Task: estimate the PBE result for La4MgOS6 (space group P63mc).
Answer: formation energy -2.27 eV/atom

Task: estimate the PBEsol result for a 2D form of O4 Pb1 Sn3 (remark: doubtful).
Answer: electron affinity 2.87 eV

Q: What does CHGNet 0.3.0 (machine-learned potential) give for zinc germanium nitride (space group No. 156)?
A: The shear modulus (Hill average) is 41.35 GPa, the Young's modulus (Hill average) is 110.8 GPa, the elastic constant C11 is 185.3 GPa, the elastic constant C12 is 76.22 GPa, the elastic constant C13 is 74.34 GPa and the elastic constant C33 is 218.1 GPa.

Task: estimate the PBEsol result for CuTlSe2 (space group I-42d) (+0.75% biaxial strain in the (001) plane).
Answer: lattice constant a 5.886 Å, lattice constant c 11.66 Å, density 7.003 g/cm³, mean distance to the nearest neighbour 2.472 Å, shortest distance from Tl to its first shell of neighbours 2.707 Å and longest distance from Tl to its first shell of neighbours 2.707 Å
In experiments on unstrained CuTlSe2 (chalcopyrite, L.T., I-42d), a = 5.844, c = 11.65 Å (298 K) and the density is 7.11 g/cm³.

Task: estimate the MACE-MPA-0 (machine-learned potential) result for CsKPb2I6 (space group P4/mmm).
Answer: formation energy -1.11 eV/atom

Q: What does PBEsol give for Mg2LaTaO6 (space group R-3) (-1% biaxial strain in the (0001) plane)?
A: The strain normal to the (0001) plane is 0.724 %.

Task: estimate the vdW-DF2 result for K1 O1 Se1 Ti1 (space group No. 25) (lattice parameters set to RbTiOSe values).
Answer: net magnetic moment 0.25 μB/atom

Task: estimate the LDA (VWN) result for SbTe (space group P63/mmc) (started as NiAs type) (remark: doubtful: it includes the strain energy of another functional's geometry).
Answer: energy relative to the P-3m1 structure 168.7 meV/atom

Task: estimate the PBE result for Mg1 O2 Zn1 (space group No. 156).
Answer: calculated smallest direct gap 1.398 eV
Measurements on Mg1 O2 Zn1 (alloy, P63mc) find a band gap of 4.5 eV (film).

Q: What does PBE+D3(BJ) give for wurtzite zinc telluride?
A: The volume is 28.5 Å³/atom.
Experiment gives it a volume of 27.59 Å³/atom (diffraction).

Q: What does PBEsol give for Mg1 S1 Se1 Zn1 (space group No. 156) (-1.2% (0001) biaxial strain) (remark: without LO-TO splitting)?
A: The highest zone-center phonon frequency is 356 cm-1.

Q: What does MACE-MPA-0 (machine-learned potential) give for Ga1 In1 Mn6 N2 (space group No. 123)?
A: The lowest optical phonon at the zone centre (negative if imaginary) is 95.18 cm⁻¹.

Task: estimate the rev-vdW-DF2 result for Re1 Te4 W1 (space group No. 187).
Answer: density 9.483 g/cm³, mean distance to the nearest neighbour 2.720 Å, lattice constant a 3.600 Å, lattice constant c 13.74 Å and mean distance from the Re site to its 6 nearest neighbours 2.692 Å

Task: estimate the WC result for FeCoMnNi (space group Pmmm).
Answer: density of states within about 0.2 eV of the Fermi level 1.370 states/eV per atom, spin polarisation near the Fermi level 37.85 % and largest spin moment on one atom 1.620 μB

Task: estimate the PBEsol result for Cd1 Pb1 S2 (space group No. 31).
Answer: density 6.752 g/cm³, mean distance to the nearest neighbour 2.691 Å, lattice constant a 3.875 Å, lattice constant b 7.093 Å, lattice constant c 6.867 Å and mean distance from the S site to its first shell of neighbours 2.820 Å

Q: What does GW (G₀W₀@PBE) give for Ga1 In3 P4 (space group No. 215) ([110] axis strained by -3.6%, remaining dimensions unchanged)?
A: The calculated smallest direct gap is 1.415 eV.
Measurements on In0.75Ga0.25P (P63mc) find a band gap of 1.6 eV (nanostructure, 10 K, photoluminescence assigned to band-to-band emission).